Crystal & Space group & System & Method & Remark & Maximum zone-center phonon frequency (no LO-TO splitting) [1/cm] & observed \\
\hline
α-Tl & - & under biaxial strain of +0.5% in the (0001) plane & GGA-PBE & doubtful: the k-mesh, or the interpolation on it, may be too coarse; without LO-TO splitting & 80 & - \\
GaIn3Se4 & Cmmm & - & PET-MAD-S 1.6 (machine-learned potential) & without LO-TO splitting & 153 & - \\
Cd3Hg2S3Se2 & R3m & under biaxial strain of -1% in the (0001) plane & r²SCAN & without LO-TO splitting & 288 & - \\
Li3STe3V & R3m & - & SevenNet-l3i5 (machine-learned potential) & without LO-TO splitting & 471 & - \\
GaS2Tl & P-6m2 & - & PBE+D4 & without LO-TO splitting & 349 & - \\
WMoSi4 & I41/amd & - & MACE-MPA-0 (machine-learned potential) & without LO-TO splitting & 403 & - \\
Al2GaInO8Zn2 & Pm & - & MACE-MPA-0 (machine-learned potential) & without LO-TO splitting & 645 & - \\
InSSeTl & P4/mmm & - & GGA-PBE & without LO-TO splitting & 157 & - \\
AsTa & I41md & (001) biaxial strain, ε_∥ = -2.25%, ε_⊥ = 0 & GGA-PBE & without LO-TO splitting & 272 & unstrained AsTa (non-centrosymmetric body-centred tetragonal, I41md): highest zone-centre phonon 260.9 cm⁻¹ (single crystal, 300 K, polarized Raman scattering) \\
CaO6SrZr2 & Cmmm & - & rigid-ion Morse (force field) & without LO-TO splitting & 880 & - \\
CdMgSTe & P3m1 & under biaxial strain of +1% in the (0001) plane & PBE+D3(BJ) & without LO-TO splitting & 354 & - \\
Si3Sn & P-4m2 & - & PET-OMAD-S (machine-learned potential) & without LO-TO splitting & 453 & - \\
BaSn5 & P6/mmm & - & GGA-PBEsol & without LO-TO splitting & 130 & - \\
B1 PbS & - & +0.75% uniaxial strain parallel to [001] & LDA & without LO-TO splitting & 87 & unstrained PbS (Fm-3m): highest zone-centre phonon 65 cm⁻¹ (at 300 K) \\
N2S2Sc2Zr & P-6m2 & - & GGA-PBE & without LO-TO splitting & 668 & - \\
Al6AsP5 & R3 & - & GFN1-xTB (tight binding) & without LO-TO splitting & 387 & - \\
Br5KPb2 & I4/mcm & - & PET-OMat-S (machine-learned potential) & without LO-TO splitting & 143 & - \\
BrCsF6 & R-3 & -0.75% uniaxial strain parallel to [0001] & GGA-PBEsol & without LO-TO splitting & 552 & unstrained BrCsF6 (R-3): highest zone-centre phonon 562 cm⁻¹ (powder, Raman) \\
C2SiSn & P3m1 & - & GGA-PBEsol & without LO-TO splitting & 794 & - \\
rock-salt AgCl & Fm-3m & - & r²SCAN+D3(BJ) & without LO-TO splitting & 129 & highest zone-centre phonon 105 cm⁻¹ (290 K, far-infrared reflection) \\
Hf2N5Nb3 & R-3m & - & PET-MAD-S 1.6 (machine-learned potential) & without LO-TO splitting & 555 & - \\
alpha-AlLiO2 & - & - & r²SCAN & without LO-TO splitting & 733 & - \\
AlGaInN3 & C2/m & - & GGA-PBEsol & without LO-TO splitting & 664 & - \\
Ga3BIn & Pm-3m & - & MACE-MPA-0 (machine-learned potential) & without LO-TO splitting & 344 & - \\
GeSi5 & Imm2 & under 6 GPa pressure & GFN1-xTB (tight binding) & without LO-TO splitting & 490 & - \\
fluorite-type PtGa2 & Fm-3m & +1.6% biaxial strain in the (001) plane, other dimensions held & vdW-DF-cx & without LO-TO splitting & 171 & - \\
Al4Cu & R-3m & - & MACE-MPA-0 (machine-learned potential) & without LO-TO splitting & 278 & - \\
LaYSc2O6 & P4/mmm & - & SevenNet-0 (machine-learned potential) & without LO-TO splitting & 767 & - \\
B11 AgZr & P4/nmm & - & MACE-MPA-0 (machine-learned potential) & doubtful: it relaxed to a cell whose proportions differ from the given one's by over 8%; without LO-TO splitting & 202 & - \\
GeO6SnZn2 & R3 & - & PET-OMAD-S (machine-learned potential) & without LO-TO splitting & 689 & - \\
MoTe4W & - & 2D slab, -1.6% in-plane biaxial strain & Stillinger-Weber (force field) & without LO-TO splitting & 315 & - \\
Mo4Nb & I4/mmm & - & MACE-MPA-0 (machine-learned potential) & without LO-TO splitting & 207 & - \\